Within r2SCAN, a neutral Gd monovacancy in gadolinium aluminate (GdAlO3) [Imma, orthorhombic] (40-atom host supercell, chemical potentials taken from the elemental phases) (remark: doubtful) is found to have a formation energy of 13.2 eV. Hf4Co7Ge6 [Im-3m, cubic] was studied in MS-PBEl, where its density of states within about 0.4 eV of the Fermi level equals 0.511 states/eV per atom. Within PBEsol, KNa2Au3P2 [R-3m] is found to have an elastic constant C44 of 16.55 GPa, a Poisson's ratio (Hill average) of 0.326, a longitudinal speed of sound in a polycrystal of 2.848 km/s, a transverse speed of sound in a polycrystal of 1.448 km/s and an elastic Debye temperature of 170.6 K. Within r2SCAN, a Ca dopant on a Mg site (next to 2 Ir, 5 La, 4 Mg and 1 Rh) in Mg4La2IrRh [Amm2, orthorhombic] (substitution level 1/12) is found to have a lattice constant a of 8.604 Å, a lattice constant b of 4.180 Å, a lattice constant c of 10.46 Å, a mean distance from the doped site to its 12 nearest neighbours of 3.303 Å and a change in volume per atom of 2.488 %. Within r2SCAN+D3(BJ)-ATM, Ti10CuSb5 [C2, monoclinic] is found to have a density of states within about 0.4 eV of the Fermi level of 0.831 states/eV per atom. The (010) face of Sc3RhCo2Ge3 [Amm2, orthorhombic] (11.0 Å slab) was studied in r2SCAN+rVV10, where its density of states within about 0.2 eV of the Fermi level equals 0.755 states/eV per atom. The (100) face of Ra2MgF6 [I4/mmm, tetragonal] (4.1 Å slab) was studied in HSE12, where its electron affinity equals 1.3 eV. Within HSE06, Se substituting for Mg (site 1 of 2) in β-MgMoO4 [C2/m] (1 in 8) is found to have a theoretical widest gap near the Fermi level of 2.673 eV and a theoretical gap between filled and empty levels of 2.673 eV. In the lab, MgMoO4 (C2/m) shows an optical gap of 4.97 eV (the energy at which the edge's Urbach tails converge, from 100 to 500 K, by optical absorption, on a single crystal). Within r2SCAN, a neutral N interstitial in Ba2MgAg3Sn4 [P-4m2] (30-atom cell) is found to have a largest shift of a host atom of 0.220 Å. A neutral C interstitial in Cs2LiCoC6N6 [Fm-3m] (32-atom cell) was studied in r2SCAN (remark: doubtful: two programs disagree under PBEsol), where its largest spin moment on one atom equals 1.460 μB. Within rev-vdW-DF2, a sheet of RhSeI [P21/m] (2 layers) is found to have a cleavage energy of 0.3 J/m2. Nb2WCrC2 [P4mm] was studied in r2SCAN, where its lattice constant a equals 3.158 Å, its lattice constant c equals 7.392 Å, its density equals 10.04 g/cm³, its mean distance to the nearest neighbour equals 2.071 Å and its shortest distance between two atoms equals 1.950 Å. Within LDA (VWN), the (110) surface of RhAg8 [I4/mmm] (12.0 Å film) is found to have a density of states within about 0.2 eV of the Fermi level of 0.413 states/eV per atom. LaFeF6 [Fm-3m, cubic] was studied in EV93, where its largest spin moment on one atom equals 4.228 μB. Within HSE06, the (100) surface of BaPtGa3 [I4mm] (6.7 Å film) (remark: doubtful: it includes the strain energy of another functional's geometry) is found to have a surface energy of 0.8 J/m2. Within r2SCAN, a Sb dopant on a Hg site in Cd2HgZnTe4 [P-42m, tetragonal] (substitution level 1/4) is found to have a lattice constant a of 6.567 Å, a lattice constant c of 6.310 Å, a mean distance from the doped site to its 4 nearest neighbours of 3.017 Å and a change in volume per atom of 1.492 %. Within r2SCAN, the (10-10) face of Y6AlTe2 [P-62m, hexagonal] (14.2 Å slab) is found to have a mean distance to the nearest neighbour of 3.086 Å, a distance between the film's outermost nuclei of 12.28 Å and a shortest distance between two atoms of 2.950 Å. Within r2SCAN, MgZn3Se2S2 [Cmm2, orthorhombic] is found to have a bulk modulus of 67 GPa. A neutral Pd-on-Ag antisite (13-fold site) in Pd2Ag7 [P-62m] (27-atom cell, Ag-rich) was studied in mBEEF (remark: doubtful: it includes the strain energy of another functional's geometry), where its formation energy equals 0.0 eV. Within r2SCAN, a (001) film of Tl2ZrBr6 (about 12 Å thick (on the ordered crystal's own axes), with I for the outermost Br) is found to have an ionization energy of 6.6 eV. Within MACE-MPA-0 (machine-learned potential), Ge substituting for Ga (4-fold site) in Ca2Ag4ZnGa3 [C222] (1 in 9) is found to have a substitution energy of 0.2 eV. Within HISS, the (100) face of Ca3RhCu [Pmmn, orthorhombic] (12.6 Å slab) (remark: doubtful) is found to have a density of states within about 0.2 eV of the Fermi level of 0.504 states/eV per atom. Within r2SCAN, a Bi dopant on a Si site in Ta4SiSe8 [F-43m, cubic] (substitution level 1/4) is found to have a substitution energy of -0.3 eV. K2PbSn2Se4 [C2/m] was studied in PBEsol, where its formation energy equals -0.7 eV/atom.